formula  space group  case  functional  remark  result  experiment
ordered BiSeI₀.₂₅Br₀.₇₅  Pm  -  rev-vdW-DF2  doubtful: the cell and its end members may not have kept one structure  enthalpy of mixing ΔH_mix from the Pnma end members BiSeI and BiSeBr 2.959 meV per atom  -
ordered K₀.₅Na₀.₅Li₃PbO₄  P1  Mg-on-Li substitution (site 5 of 6), 1 out of 12  DFT-LDA  -  calculated largest spacing between adjacent energy levels near the Fermi level 1.720 eV; calculated E_LUMO − E_HOMO 0.000 eV  -
NiAl₄  C2/m  -  DFT (PBEsol)  -  DOS within ~0.4 eV of E_F 0.398 states/eV per atom  -
ordered W₀.₅Mo₀.₅Se₂  P6̄m2  Ta-on-W substitution, 1 out of 4  PBE+D3(BJ)  doubtful  net spin magnetisation per cell 0.003 μ_B; max. atomic spin moment m_s 0.000 μ_B  -
B2 PdAl  Pm-3m  (110) surface, 6.5 Å film  DFT (PBE)  -  vacuum work function 4.71 eV  -
GaAl4P3As2  Imm2  (100) surface, 4.0 Å film  HSE06@PBE  -  calculated lowest direct bandgap 2.846 eV  -
Hf₂Zr₃AlN₆  C2  -  SevenNet-0 (machine-learned potential)  -  volume per atom 11.7 Å³/atom  -
Li5AlO4  Pmmn  -  DFT (PBEsol)  -  volume per atom 9.3 Å³/atom  volume = 9.35 Å³/atom (diffraction)
high-temperature clinoenstatite (magnesium metasilicate)  -  -  PBE+D3  doubtful: it includes the strain energy of another functional's geometry  formation enthalpy -2.82 eV per atom  MgSiO3 (Pbca): formation enthalpy = -1546 kJ/mol (298 K)
Zn2SSe  Pmc21  (010) surface, 6.7 Å film  DFT (PBEsol)  -  surface energy per unit area 0.38 J m⁻²  -
In₂GaP₃  I4̄m2  (100)-oriented surface, 4.0 Å thick film  WC  -  electron affinity χ 3.70 eV  -
PdNi₂  P3̄m1  -  DFT (PBEsol)  without LO-TO splitting  highest phonon wavenumber at q = 0 (without LO–TO splitting) 273 cm^-1  -
ordered Zr₀.₅Ti₀.₅S₃  Pm  atomically thin sheet, 1L nanosheet  DFT-LDA  doubtful  ionisation energy 5.94 eV  -
Ti2CSn MAX phase  P63/mmc  Ge substituting for Sn, under +1.6% of biaxial strain in the (0001) plane (on the ordered crystal's own axes), 1 in 8  optB86b-vdW  doubtful: it includes the strain energy of another functional's geometry  energy of substitution -0.16 eV  -
ordered Sc₀.₅In₀.₂₅Al₀.₂₅N  R3̄m  (112̄0)-oriented surface, 7.9 Å thick film  DFT (PBEsol)  -  electron affinity χ 3.23 eV  -
Ni2AsI  P-6m2  (11-20) surface, 3.7 Å film  DFT (PBE)  -  DOS within ~0.2 eV of E_F 1.035 states/eV per atom  -